Simulation summary

Hg₃Se₂Te [C222, no. 21] / PET-OMAD-S+D3(BJ) (machine-learned potential) (remark: without LO-TO splitting) / highest Γ-point phonon frequency: 178 1/cm
Mg₂Hf₂GeO₈ [C2, no. 5] / DFT-r2SCAN / static εr: 15
TaMo₈ [I4/mmm, no. 139] / HSE12 / computed VBM–CBM gap: 0.0 eV
cubic LaFeO₃ / DFT-PBEsol / N(E) within ~0.2 eV of EF: 0.503 states/eV per atom / near-EF spin polarization: -65.62 % / max. atomic spin moment ms: 2.366 μB; vs experimental value: LaFeO3 (orthorhombic perovskite, Pnma): ordered moment = 4.6 μB (for Fe)
Ti₂Ga₃N₅ [Imm2, no. 44] / DFT-PBEsol / enthalpy of formation: -0.8 eV/atom
NaNO₂ [Imm2, no. 44], at 10 GPa / DFT-PBEsol (remark: without LO-TO splitting) / highest Γ-point phonon frequency: 1383 1/cm; vs experimental value: NaNO2 (ferroelectric, Imm2) at ambient pressure: highest zone-centre phonon = 1320 cm⁻¹ (298 K, nu1 internal mode, A1; only TO frequencies listed)
ScGaZnO4 [R3m] / HSE06+BSE / binding energy Eb of the lowest-energy direct exciton: 0.441 eV / excitation energy of the lowest-lying bright excitonic state: 3.774 eV / n_BSE(589 nm): 2.014
ScTiAl₆ [P4/mmm, no. 123] / DFT-HSE06 (remark: doubtful: it includes the strain energy of another functional's geometry) / enthalpy of formation: -0.5 eV/atom
LiInF₄ [Cmmm, no. 65] / TASK / electron effective mass m*: 0.75 m0
SnGe12Si3 [P3m1], +3% biaxial strain in the (0001) plane / PET-MAD-S 1.6 (machine-learned potential) / lowest q = 0 optical phonon frequency ν_opt (minus sign if imaginary): 30.10 1/cm
BiAg₂GaS₄ [I4̄, no. 82] / DFT-HSE06 / mean atomic volume: 25 Å³/atom
VNi₂Zn [P4/mmm, no. 123] / DFT-r2SCAN / enthalpy of formation: -0.2 eV/atom
In3AlS6 [Cm], at 2 GPa / r2SCAN+D3(BJ) (remark: without LO-TO splitting) / highest Γ-point phonon frequency: 550 1/cm
ZrIn₂Ga [I4/mmm, no. 139] / DFT-r2SCAN / enthalpy of formation: -0.4 eV/atom
Sr₂ZnO₃ [Immm, no. 71] / G0W0+BSE / binding energy Eb of the lowest-energy direct exciton: 0.493 eV / n_BSE(589 nm): 2.119
Rb₄AuBr₃ [Cmmm, no. 65], on the lattice of Cs4AuBr3 / PET-OMAD-S (machine-learned potential) / lowest q = 0 optical phonon frequency ν_opt (minus sign if imaginary): 29.26 1/cm